Q: What does r²SCAN+rVV10 give for CsCoFeO4 [I-4]?
A: The V/N is 19.3 Å³ per atom.

Task: estimate the r²SCAN+U result for the strontium yttrium molybdenum oxide Sr2YMoO6 [#12].
Answer: V/N 14.0 Å³ per atom

Task: estimate the r²SCAN+U result for Cs3NiO2(O2)2 [P-1].
Answer: V/N 23.2 Å³ per atom

Q: What does r²SCAN+U give for cobaltous oxide [#1]?
A: The V/N is 9.7 Å³ per atom.
When CoO (Fm-3m) is measured, the volume is 9.71 Å³/atom (diffraction).

Task: estimate the r²SCAN+rVV10 result for the cesium silver uranium chloride Cs2AgUCl6 [#225].
Answer: V/N 31.8 Å³ per atom

Task: estimate the r²SCAN+U result for NiO6Rb3 [#2].
Answer: V/N 19.8 Å³ per atom

Q: What does DFT (r2SCAN) give for AlBCu2S4 [#31]?
A: The V/N is 16.1 Å³ per atom.

Task: estimate the hybrid DFT (HSE06) result for the sodium beryllium antimonide NaBeSb [#129].
Answer: V/N 21.2 Å³ per atom
When NaBeSb (P63/mmc) is measured, the volume is 23.10 Å³/atom (diffraction).

Q: What does DFT (r2SCAN) give for the europium iridium germanide EuIrGe2 [#63]?
A: The V/N is 20.0 Å³ per atom.

Q: What does r²SCAN+rVV10 give for AsH3O4 [#1] (spin-paired calculation)?
A: The V/N is 9.1 Å³ per atom.

Task: estimate the DFT (r2SCAN) result for the barium silver germanide BaAg2Ge2 [#139].
Answer: V/N 23.0 Å³ per atom
When it is measured, the volume is 22.42 Å³/atom (diffraction).

Task: estimate the DFT (r2SCAN) result for the manganese rhodium phosphide MnRhP [#189].
Answer: V/N 13.4 Å³ per atom